AlB4N3P2 (space group R3m) was studied in PET-MAD-S 1.6 (machine-learned potential) (remark: without LO-TO splitting), where its highest-frequency Γ mode without LO–TO splitting equals 1130 1/cm.
ZrPtSe₃Te (space group Pm) (-0.75% uniaxial deformation along [001]) was studied in LDA, where its theoretical VBM–CBM gap equals 0.00 eV.
Within HSEsol, Mg₄Ba₄AsP₃O₂ (space group Amm2) is found to have a theoretical direct gap Eg,dir of 0.992 eV.
PtAgKF₆ (space group P312) was studied in r²SCAN, where its B0 equals 26 GPa.
InCrBF6 (space group P1) (spins up-up-down) was studied in HSE06, where its theoretical VBM–CBM gap equals 3.72 eV.
L12 GaFe₃ (space group Pm3̄m) (+2% uniaxial deformation along [110]) was studied in OFR2, where its near-Fermi-level density of states (DOS, window half-width ≈ 0.2 eV) equals 0.427 states/eV per atom, its average electron speed at the Fermi level equals 3.065 10⁵ m/s, its spin polarization near the Fermi level equals -33.84 %, its largest on-site spin moment equals 2.426 μB, its strain-induced change in total energy equals 1.350 meV atom⁻¹ and its stress along the uniaxial loading direction (positive for tension) equals 2.446 GPa. When unstrained GaFe3 (Fm-3m) is measured, the ordered moment is 2.5 μB (for Fe).
Within HSE06, Mg6CuGa2 (space group P-62m) is found to have a near-Fermi-level density of states (DOS, window half-width ≈ 0.2 eV) of 0.326 states/eV per atom.
BaPdAs (space group P-6m2) was studied in SOGGA, where its theoretical VBM–CBM gap equals 0.00 eV.
Within PET-OMat-S (machine-learned potential), Hg₄PbZnS₂Se₄ (space group Cm) (remark: without LO-TO splitting) is found to have a highest-frequency Γ mode without LO–TO splitting of 271 1/cm.
C₆H₁₀INO₂ (space group P1̄) was studied in HSE06+BSE, where its binding energy Eb of the lowest-energy direct exciton equals 1.849 eV and its refractive index at λ = 589 nm from the Bethe–Salpeter equation equals 1.800.
C₅H₅N₃S (space group P1̄) was studied in rVV10, where its cell volume per atom equals 10.5 A^3/atom.
SnMgN₂ (space group R3̄m) was studied in r2SCAN+D3(BJ), where its cell volume per atom equals 11.1 A^3/atom.
Within HSE06, MoNiCl₆ (space group R3̄) is found to have a B0 of 33 GPa.
Within HSE06, TlKBr₂ (space group R3̄m) is found to have a density of 4.418 g/cm3, an average nearest-neighbour interatomic distance of 3.346 angstrom, a cell length a of 4.744 angstrom, a lattice constant c of 23.33 angstrom and a mean Br-site bond distance (CN = 6) of 3.359 angstrom.
CrTiZrC (space group P6̄m2) was studied in MS0 (remark: doubtful), where its total magnetic moment per atom equals 0.29 μB per atom.
Within DD-r2SCANH, K2SiH6 (space group Fm-3m) is found to have a theoretical VBM–CBM gap of 4.55 eV.
Mg₁₄Si₅O₂₄ (space group Pbam) (+2% biaxial strain in (001), no Poisson relaxation) was studied in rigid-ion Morse (force field), where its strain-induced change in total energy equals 8.535 meV atom⁻¹ and its half-trace of the in-plane stress tensor (compression negative) equals 6.440 GPa.
W₂SnHfO₁₀ (space group Cm) was studied in PBEsol, where its ΔEf equals -2.30 eV atom⁻¹.
Within HSE06, Ta₂Se₃ (space group P2₁/m) is found to have a theoretical VBM–CBM gap of 0.00 eV.
Au₈Nb₃Ta (space group Immm) was studied in LDA (remark: doubtful: it includes the strain energy of another functional's geometry), where its ΔEf equals -0.13 eV atom⁻¹.
W₂Hf₂C₃ (space group C2/m) was studied in MACE-MPA-0 (machine-learned potential) (remark: without LO-TO splitting), where its highest-frequency Γ mode without LO–TO splitting equals 666 1/cm.
PbGeSeO₆ (space group P312) was studied in rSCAN (remark: doubtful: it includes the strain energy of another functional's geometry), where its ΔEf equals -1.20 eV atom⁻¹.
Ga₂Ni₃Sc (space group P6₃/mmc) (-3% uniaxial deformation along [0001]) was studied in PBEsol, where its near-Fermi-level density of states (DOS, window half-width ≈ 0.4 eV) equals 0.502 states/eV per atom, its strain-induced change in total energy equals 6.278 meV atom⁻¹ and its stress along the uniaxial loading direction (positive for tension) equals -5.324 GPa.
PdPt₅Ta₄ (space group P4/mmm) was studied in r2SCAN+SOC, where its cell volume per atom equals 15.9 A^3/atom.
IrZrSr₂O₆ (space group C2/m) (at p = 6 GPa) was studied in LDA, where its total magnetic moment per atom equals 0.00 μB per atom.
MnPb₄Se₂Te₃ (space group I4mm) was studied in PBEsol (remark: not the ground state), where its ΔEf equals -0.30 eV atom⁻¹.
CrNi₂S₄ (space group I4̄2m) was studied in r2SCAN+rVV10, where its near-Fermi-level density of states (DOS, window half-width ≈ 0.2 eV) equals 0.860 states/eV per atom.
Pt₃SnS₈ (space group C2/m) was studied in rev-vdW-DF2, where its electron effective mass m* equals 0.38 m_e.
SrSiO₃ (space group Pm3̄m) ((001) in-plane biaxial strain of -1.5%) was studied in TASK, where its electron effective mass m* equals 0.37 m_e.
Ga₃AgFe₂ (space group P4/mmm) was studied in r²SCAN, where its near-Fermi-level density of states (DOS, window half-width ≈ 0.2 eV) equals 0.598 states/eV per atom, its spin polarization near the Fermi level equals -51.10 % and its largest on-site spin moment equals 2.048 μB.
Within PBEsol+DMFT, TiN (space group P6₃/mmc) is found to have a theoretical VBM–CBM gap of 0.00 eV. Experimentally, TiN (rock-salt (B1), Fm-3m) has a band gap of 0 eV (a metal, no gap).
Al₂Mn₃B₂ (space group Cmmm) (AFM, alternating (100) planes) was studied in LDA, where its total magnetic moment per atom equals 0.00 μB per atom.